| Crystal | Symmetry | expt. | Method | Result |
|---|---|---|---|---|
| InP | - | Poisson's ratio 0.36, Knoop hardness 4.51 GPa, longitudinal speed of sound 5.13 km/s, transverse speed of sound 3.08 km/s, Debye temperature 420 K (zincblende, 273 K, calorimetric) | DFT-PBEsol | Hill-averaged Poisson ratio 0.291; Vickers hardness HV from an empirical formula 4.887 GPa; polycrystalline longitudinal sound velocity 4.801 km/s; S-wave velocity of the polycrystalline material 2.605 km/s; Debye temperature ΘD from the average sound velocity 294.5 K |
| spinel Sn3N4 | #227 | Vickers hardness 11 GPa (γ, spinel) | DFT (LDA) | Hill-averaged Poisson ratio 0.236; Vickers hardness HV from an empirical formula 17.52 GPa; polycrystalline longitudinal sound velocity 6.616 km/s; S-wave velocity of the polycrystalline material 3.890 km/s; Debye temperature ΘD from the average sound velocity 549.4 K |
| L12 LaPb3 | Pm-3m | - | DFT-PBE | Hill-averaged Poisson ratio 0.319; polycrystalline longitudinal sound velocity 2.668 km/s; S-wave velocity of the polycrystalline material 1.375 km/s; Debye temperature ΘD from the average sound velocity 146.2 K |
| nantokite (CuCl) | - | Poisson's ratio 0.396 (zincblende, Hill average from single-crystal stiffnesses, ultrasonic pulse), longitudinal speed of sound 3.512 km/s (zincblende, Hill average from single-crystal stiffnesses, ultrasonic pulse), transverse speed of sound 1.456 km/s (zincblende, Hill average from single-crystal stiffnesses, ultrasonic pulse), Debye temperature 240 K (sphalerite, 300 K) | GFN1-xTB (tight binding) | Hill-averaged Poisson ratio 0.401; polycrystalline longitudinal sound velocity 4.410 km/s; S-wave velocity of the polycrystalline material 1.790 km/s; Debye temperature ΘD from the average sound velocity 219.1 K |